DFT results

With r²SCAN, we obtain for SrCaMnSb2 in Cc a largest altermagnetic splitting of 0.23 eV, a mean altermagnetic splitting of 0.030 eV and a lead of the best altermagnetic order over the best other of 18.4 meV per magnetic atom.
With r2SCAN+U, we obtain for Rb8Mn4F19 in P4mm a volume of 18.9 Å³ per atom.
Calculations on MnNiGe in P4/nmm with PBE yield a formation energy of -0.21 eV per atom.
Calculations on Ca3SbN in Pm-3m with diffusion Monte Carlo on cohesion (with LDA's fixed nodes) yield a cohesive energy by diffusion Monte Carlo of 3.78 eV per atom.
Calculations on RbMnF4 in P4/mbm, #127 with PBE yield a largest atomic moment of 3.20 μB, a magnetisation of 0.46 T and a lead of parallel spins over the best other order of 0.0 meV per magnetic atom. Experimentally, RbMnF4 (P21/c) has an ordered moment of 2.97 μB (for Mn, 1.5 K, neutron powder diffraction).
Calculations on RbTlW2O8 in C2/c with r2SCANh yield a volume of 13.3 Å³ per atom.
Calculations on BrF in P1, #1 with r2SCAN+rVV10 yield a density of 3.81 g/cm³ and a cohesive energy of 1.79 eV/atom.
With rev-vdW-DF2, we obtain for Li2ThSe3 in R-3, #148 a formation energy of -1.48 eV per atom.
Calculations on Hf3Al3C5 in P63/mmc, #194 with r²SCAN yield a calculated band gap of 0.00 eV.
Calculations on Tc2OsC in P-6m2, #187 with r²SCAN yield a shear modulus of 237 GPa and a Young's modulus of 589 GPa.
Calculations on BiBO3 in P63mc, #186 with r2SCAN+rVV10 yield a net magnetic moment of 0.00 μB per atom.
Calculations on RaIBr in P-62m with HSE06 yield a calculated least direct gap of 4.58 eV.
Calculations on AlTaO4 in Pbcn, #60 with r²SCAN yield a density of 7.52 g/cm³, an energy above competing phases of -27 meV/atom and a cohesive energy of 7.03 eV/atom. In the lab, it shows a density of 7.47 g/cm³ (alumotantite).
With r²SCAN, we obtain for LaAu2Sn in Fm-3m, #225 a bulk modulus of 85 GPa.
With HSE06, on the structure from r2SCAN+U, of the electrons alone, at long wavelengths, we obtain for Rb2CoF6 in Fm-3m, #225 a refractive index in HSE06 of 1.479 and a birefringence in HSE06 of 0.000.
With r²SCAN, we obtain for Cs4BTe2I3 in C2/m a volume of 46.7 Å³ per atom.